First-principles data

When a (001)-oriented surface of tetragonal HfGeO₄ (space group I4₁/a) (8.0 Å film) is calculated with r2SCAN, the E_surf is 1.18 J/m². In experiments on SnSSe (alloy, P-3m1), the band gap is 1.59 eV (nanostructure, diffuse reflectance). We ran HSE06 on trigonal SnSSe (space group P3̄m1) (under -0.8% of biaxial strain in the (0001) plane (on the ordered crystal's own axes)) and found that its calculated maximum bandgap in the neighbourhood of the Fermi energy is 1.446 eV and its calculated energy gap between occupied and unoccupied states is 1.446 eV. We ran SevenNet-0 (machine-learned potential) on the (100) surface of CsRbO2 (space group Imm2) (6.3 Å film) and found that its E_surf is 0.32 J/m². When an isolated sheet of monoclinic ordered W₀.₅Mo₀.₅Te₂ (space group Cm) (1 layer) is calculated with revTPSS, the E_vac − E_VBM is 4.86 eV. As measured, InP (F-43m) has a surface energy of 0.86 J/m² ((110) face, fracture surface energy). When a (101̄0)-oriented surface of wurtzite InP (space group P6₃mc) (7.3 Å film) is calculated with MACE-MPA-0+D3(BJ) (machine-learned potential), the E_surf is 0.70 J/m². When a Zn substitutional on In (Zn_In) in hexagonal Ti₂InN (titanium indium nitride) (space group P6₃/mmc) (12.5% Zn) is calculated with PBE+rVV10L, the DOS near E_F (about ±0.4 eV) is 0.495 states/eV per atom. When the (001) surface of pyrite-type RhSe2 (space group Pa-3) (12.2 Å film) is calculated with PBE, the DOS near E_F (about ±0.2 eV) is 0.423 states/eV per atom. We ran MACE-MPA-0 (machine-learned potential) on monoclinic In₂GaAl₂As₅ (indium gallium aluminum arsenide) (space group Cm) and found that its isotropic shear modulus μ (Hill approximation) is 26.83 GPa and its Young's modulus (Voigt–Reuss–Hill average) is 70.49 GPa. We ran PBEsol on monoclinic CdZnSeS (space group Pm) and found that its ΔH_f is -0.65 eV per atom. We ran PBEsol on monoclinic K₄AgAuP₂ (potassium silver gold phosphide) (space group C2/m) and found that its isotropic shear modulus μ (Hill approximation) is 12.58 GPa, its Young's modulus (Voigt–Reuss–Hill average) is 32.41 GPa, its ω_max(Γ) of the simulation cell is 310.1 cm-1, its energy relative to the composition-weighted average of K₂AuP and K₂AgP in their Cmcm forms is -2.963 meV/atom, its Poisson's ratio (Hill) is 0.289 and its isotropic aggregate V_P is 3.260 km s⁻¹. When an isolated sheet of Pt₃HfS₃Se₅ is calculated with PBE (remark: doubtful), the conduction band minimum below the vacuum level is 4.71 eV. In the lab, Zr2Ir (I4/mcm) shows a = 6.51 Å (polycrystal, powder X-ray diffraction). When Zr2Ir (space group I4/mcm) is calculated with r2SCAN, the a-axis lattice constant is 6.507 Å and the cell parameter along the c axis is 5.785 Å. We ran r2SCAN on a (001)-oriented surface of monoclinic TiMoAl₄ intermetallic (space group C2/m) (6.0 Å film) and found that its DOS near E_F (about ±0.2 eV) is 0.581 states/eV per atom. As measured, Ni (Fm-3m) has a mean surface energy of 1.73 J/m². We ran PET-OMat-S (machine-learned potential) on a (0001)-oriented surface of hcp Ni (14.1 Å film) and found that its E_surf is 1.95 J/m². When a neutral O interstitial (Oᵢ) in rhombohedral ordered Hg₀.₅Zn₀.₅S (space group R3m) (28-atom cell, from the pure elements) is calculated with WC (remark: doubtful: it includes the strain energy of another functional's geometry), the formation enthalpy is -0.31 eV. When a neutral Y monovacancy (V_Y) in tetragonal YOCl (space group P4/nmm) (24-atom cell) is calculated with SCAN, the calculated maximum bandgap in the neighbourhood of the Fermi energy is 4.311 eV and the calculated energy gap between occupied and unoccupied states is 0.155 eV. When an isolated sheet of monoclinic Ga₅InSe₄S₂ (space group Cm) (1 layer) is calculated with PBE+D3(BJ) (remark: doubtful), the conduction band minimum below the vacuum level is 3.91 eV. When a Zr substitutional on Ta (Zr_Ta) in orthorhombic Ta₂O₅ (tantalum oxide) (space group Pbam) (1 in 8) is calculated with PBE, the net spin magnetization integrated over the cell is 1 μ_B and the largest on-site spin moment is 0.163 μ_B. When a neutral Si vacancy in Ge2SiN4 (space group I-42d) (28-atom cell, from the pure elements) is calculated with PBEsol, the formation enthalpy is 10.76 eV. When a (100)-oriented surface of orthorhombic CaAg intermetallic (space group Cmcm) (8.2 Å film) is calculated with PBE (remark: doubtful), the DOS near E_F (about ±0.2 eV) is 0.638 states/eV per atom. When ScCu2N2Cl (space group P-6m2) is calculated with AM05, the DOS near E_F (about ±0.2 eV) is 0.890 states/eV per atom. When the (010) surface of CoNiSi2 (space group Pmc21) (11.7 Å film) is calculated with PBE, the DOS near E_F (about ±0.2 eV) is 0.500 states/eV per atom. We ran TPSS on monoclinic CdMnO₂ (cadmium manganese oxide) (space group Cm) and found that its magnetic moment per atom is 1.23 Bohr magnetons per atom. When a Ge substitutional on As (Ge_As) (site 1 of 2) in rhombohedral ordered AlP₀.₆As₀.₄ (space group R3m) (1 in 8) is calculated with PBE+D3(BJ) (remark: doubtful: it includes the strain energy of another functional's geometry), the ΔE_sub is 1.81 eV.